DFT results

ilmenite-type calcium tin oxide, biaxially strained by +2% in the (0001) plane, cell otherwise fixed
functional: DFT-HSE06
calculated smallest direct gap: 4.655 eV

AlBNP (P3m1, #156), uniaxial [1-100] strain of -1%
functional: mTASK
calculated smallest direct gap: 2.296 eV

gallium(II) sulfide (R-3m, #166)
functional: N12-SX
calculated smallest direct gap: 2.777 eV
lab value: GaS (3-layer polytype, R-3m): band gap = 2.55 eV (film, room-temperature photoluminescence)

CuAu-ordered copper aluminium diselenide
functional: DFT-PBEsol
calculated smallest direct gap: 0.679 eV
lab value: CuAlSe2 (I-42d): band gap = 2.67 eV (direct)

Ag2Se (Cmcm)
functional: GW (G0W0@r²SCAN)
calculated smallest direct gap: 1.217 eV
lab value: Ag2Se (P212121): band gap = 0.15 eV

BaPbTe2 (R-3m), on the lattice of SrPbTe2
functional: DFT-HSE06
calculated smallest direct gap: 2.218 eV

Sn2TeSe4S2 (C2, #5)
functional: DFT-HSE06
calculated smallest direct gap: 1.726 eV

sulphur (P3_221, #154), shear strain of +1.2% between the [1-100] and [11-20] directions
functional: PBEsol0
calculated smallest direct gap: 4.176 eV

YAuSe2 (R-3m, #166)
functional: DD-r²SCANH
calculated smallest direct gap: 3.501 eV

wurtzite-stannite Ag2ZnSiS4, +2% (001) biaxial strain
functional: B1WC
calculated smallest direct gap: 2.396 eV
lab value: unstrained Ag2ZnSiS4 (monoclinic, Pc): band gap = 3.28 eV (direct)

CaBi2S3O (Cm, #8)
functional: WC
calculated smallest direct gap: 1.364 eV

NaLaSe2 (P-3m1, #164)
functional: evGW@r²SCAN
calculated smallest direct gap: 4.252 eV

AlInTeS5 (P1, #1), constrained to the InGaTeS5 lattice
functional: DFT-PBEsol
calculated smallest direct gap: 1.815 eV

xenon (P6_3/mmc, #194)
functional: HSE06+D3
calculated smallest direct gap: 7.382 eV
lab value: Xe (solid, Fm-3m): band gap = 9.33 eV

ScSn2TaO6 (Amm2)
functional: DFT-HSE06
calculated smallest direct gap: 3.466 eV

rock-salt magnesium selenide (Fm-3m, #225), uniaxial [001] strain of +1.2%
functional: r²SCAN+D3(BJ)
calculated smallest direct gap: 3.493 eV
lab value: unstrained MgSe (zinc blende, F-43m): band gap = 4.05 eV (300 K)

NaLa2TaO6 (P21/c), +3% uniaxial strain along [100], other dimensions held
functional: optB88-vdW
calculated smallest direct gap: 4.107 eV

Mg4GaNbO8 (F-43m, #216)
functional: TPSSh
calculated smallest direct gap: 4.582 eV

CsCl-type barium telluride, -1% (001) biaxial strain
functional: DFT-HSE06
calculated smallest direct gap: 1.667 eV

MgZn3Se2Te2 (P3m1, #156)
functional: AM05
calculated smallest direct gap: 0.724 eV

ScGa2Al2N5 (R3m, #160), biaxially strained by +1% in the (0001) plane, cell otherwise fixed
functional: GW (G0W0@HSE06)
calculated smallest direct gap: 4.054 eV

c-boron nitride, +3.6% uniaxial deformation along [111], cell otherwise fixed
functional: DD-RSH-CAM
calculated smallest direct gap: 10.51 eV
lab value: BN (hexagonal layered, P63/mmc): smallest direct gap = 6.36 eV (film, 300 K, photocurrent excitation spectroscopy)

Be2CuInS4 (I-42m, #121), constrained to the Be2CuGaS4 lattice
functional: evGW0@PBEsol
calculated smallest direct gap: 3.093 eV

Al2PAs (P-4m2), at 8 GPa
functional: PBE0-1/3
calculated smallest direct gap: 3.174 eV